Computed values

We ran TPSS on V2O3 [Pnma] and found that its magnetization M is 0.65 μ_B/atom.

We ran PBEsol on NiCu2Li [P4/mmm, #123] (using the NiCu2Zn cell parameters) and found that its magnetization M is 0.00 μ_B/atom.

When MgZnFe2F10 [C2, #5] is calculated with PBE0 (remark: not the ground state), the magnetization M is 0.71 μ_B/atom.

When La2FeAlO6 [Fm-3m, #225] is calculated with PBE, the magnetization M is 0.49 μ_B/atom.

We ran PBEsol on Y2Mn2O7 [Fd-3m] (-1.5% biaxial strain in the (001) plane) and found that its magnetization M is 0.55 μ_B/atom. As measured, unstrained Y2Mn2O7 (Fd-3m) has a saturation moment per atom of 0.4818 μB (powder, 5 K, magnetization versus field).

When NdGa3 [Pm-3m, #221] is calculated with r2SCAN, the magnetization M is 0.00 μ_B/atom.

When orthorhombic LaCrO3 (in the ferromagnetic phase) is calculated with PBE+U, the magnetization M is 0.60 μ_B/atom.

We ran PW91 on Cs4RuPtF12 [P-3m1] and found that its magnetization M is 0.11 μ_B/atom.